{"compound": "BaTiAs2O8", "space_group": "P-3m1", "method": "MS0", "remark": "doubtful", "effective mass of electrons [m₀]": 1.02}
{"compound": "Cs2TlVSe4", "space_group": "I-42m", "system": "under 1 GPa", "method": "r²SCAN", "V/N [A^3/atom]": 34.1}
{"compound": "SrTiF6", "space_group": "R-3m", "method": "GGA-PBEsol", "remark": "doubtful: two programs disagree under PBEsol", "static relative permittivity": 20.9}
{"compound": "FePd2Cu", "space_group": "P4/mmm", "system": "+0.75% strain applied along the [001] axis", "method": "HSE", "remark": "doubtful: the cells may be in different spin or electronic states, so their differences needn't come from the stated change", "net spin moment [μB/atom]": 0.96}
{"compound": "SnGe5", "space_group": "P3m1", "system": "under 1.5 GPa", "method": "MS-B86bl", "computed energy band gap [eV]": 0.00}
{"compound": "InSbO3", "space_group": "R3m", "system": "under 4.5 GPa", "method": "r²SCAN", "volume strain εV [%]": -5.111}
{"compound": "Al5P2AsN2", "space_group": "I-4m2", "method": "GGA-PBEsol", "remark": "without LO-TO splitting", "ω_max(Γ) [cm-1]": 602}
{"compound": "TlCu3O2", "space_group": "P2", "system": "under 5 GPa", "method": "r²SCAN", "lowest zone-centre optic mode frequency (negative when imaginary) [cm-1]": 16.53}
{"compound": "Cu3AsSe4", "space_group": "P-43m", "method": "DFT-LDA", "lowest zone-centre optic mode frequency (negative when imaginary) [cm-1]": 60.28}
{"compound": "RhPt5", "space_group": "C2/m", "system": "+3.6% [100] uniaxial strain, lateral dimensions fixed", "method": "SevenNet-0 (machine-learned potential)", "lowest zone-centre optic mode frequency (negative when imaginary) [cm-1]": 43.06}
{"compound": "Ru4CoAl5", "space_group": "P4/mmm", "method": "PET-OMat-S (machine-learned potential)", "Hill shear modulus [GPa]": 97.64, "Hill Young's modulus EH [GPa]": 249.9, "single-crystal elastic constant C11 [GPa]": 278.3, "single-crystal elastic constant C12 [GPa]": 138.8, "single-crystal elastic constant C13 [GPa]": 143.7, "single-crystal elastic constant C33 [GPa]": 291.2}
{"compound": "thortveitite-type Sc2Si2O7", "system": "under biaxial strain of +3% in the (100) plane", "experimental value": "unstrained Sc2Si2O7 (C2/m): volume = 11.47 Å³/atom (diffraction)", "method": "PET-OMat-S (machine-learned potential)", "V/N [A^3/atom]": 12.2}
{"compound": "Be2SiCN4", "space_group": "I212121", "method": "rMS-RPBEl", "V/N [A^3/atom]": 7.6}
{"compound": "ZrTiNi", "space_group": "P4/nmm", "method": "SCAN", "D(E) averaged from about 0.2 eV below to about 0.2 eV above EF [states/eV per atom]": 1.040}
{"compound": "Cd2BN2Cl", "space_group": "C2/c", "method": "PBEsol0", "computed direct band gap [eV]": 4.006, "Hill shear modulus [GPa]": 18.14, "Hill Young's modulus EH [GPa]": 49.97, "polycrystalline Poisson's ratio ν (Hill average)": 0.377, "longitudinal sound velocity vl (polycrystalline) [km s⁻¹]": 4.361, "speed of sound (shear waves, polycrystal) [km s⁻¹]": 1.936}
{"compound": "Ba2ZrPdO6", "space_group": "Fm-3m", "method": "PET-OMat-S+D3(BJ) (machine-learned potential)", "bulk elastic modulus [GPa]": 151}
{"compound": "BaAg2SiS2Te2", "space_group": "C2", "system": "under biaxial strain of +2.4% in the (001) plane", "method": "SevenNet-l3i5 (machine-learned potential)", "V/N [A^3/atom]": 29.1}
{"compound": "GeS2", "space_group": "P3_121", "experimental value": "GeS2 (amorphous, glass): optical gap = 3.2 eV (approximate)", "method": "PBEsol+SOC", "computed energy band gap [eV]": 1.93}
{"compound": "LuTaO4", "space_group": "Cmc21", "method": "HLE16", "effective mass of electrons [m₀]": 1.62}
{"compound": "Ca2AuN", "space_group": "R-3m", "method": "CAM-B3LYP", "computed energy band gap [eV]": 3.91}
{"compound": "ZrTi2AgN", "space_group": "P4/mmm", "system": "-1% strain applied along the [110] axis", "method": "HSE", "computed energy band gap [eV]": 0.00}
{"compound": "HgZn3S2Se2", "space_group": "P3m1", "method": "Stillinger-Weber (force field)", "single-crystal elastic constant C44 [GPa]": 24.98, "polycrystalline Poisson's ratio ν (Hill average)": 0.333, "longitudinal sound velocity vl (polycrystalline) [km s⁻¹]": 4.433, "speed of sound (shear waves, polycrystal) [km s⁻¹]": 2.217, "Debye temperature from elastic constants [K]": 262.0}
{"compound": "Cs2PdPt2Se4", "space_group": "Fmmm", "method": "GGA-PBEsol", "remark": "doubtful", "static relative permittivity": 10.8}
{"compound": "AuAs", "space_group": "Imma", "system": "cell parameters taken from AuP", "method": "GGA-PBEsol", "D(E) averaged from about 0.2 eV below to about 0.2 eV above EF [states/eV per atom]": 0.039}